First-principles data

Compound & Space group & System & experiment & Functional & Mean atomic volume [Å3/atom] \\
\hline
trigonal BeAs9 & #156 & - & - & r²SCAN & 22.1 \\
hexagonal Au4PtCa3 & #174 & - & - & r²SCAN & 22.1 \\
orthorhombic TlNa4Se & #63 & spin polarization neglected & - & r2SCAN+rVV10 & 26.5 \\
triclinic CsTeF5 & #1 & - & - & r²SCAN & 19.6 \\
monoclinic Hf2Se3S3 & #6 & - & - & r2SCAN+D4 & 22.0 \\
monoclinic RhSc3O6 & #12 & - & - & r2SCAN+rVV10 & 11.7 \\
zinc-blende ZnS & #216 & - & volume = 20.51 Å³/atom (diffraction) & r²SCAN & 19.6 \\
cubic Cd3Si6P8 & #212 & - & - & r2SCAN+rVV10 & 21.4 \\
tetragonal Ir2Nb3Li21Te4 & #129 & spin polarization neglected & - & r²SCAN & 20.6 \\
trigonal Ti4La4SrO15 & #158 & - & - & r²SCAN & 12.4 \\
Ca2ZnGa3 & P6/mmm & - & - & r²SCAN & 21.4 \\
monoclinic NbMgC2O5 & #12 & - & - & r2SCAN+rVV10 & 13.2 \\
Rb2Au4Pb & F-43m & - & - & GGA-PBE & 37.2 \\
monoclinic FeBiS & #14 & spin polarization neglected & - & r²SCAN & 17.7 \\
monoclinic Pd2CaLi2O4 & #12 & - & - & r²SCAN & 11.5 \\
orthorhombic Ga2Na & #74 & - & - & r²SCAN & 20.3 \\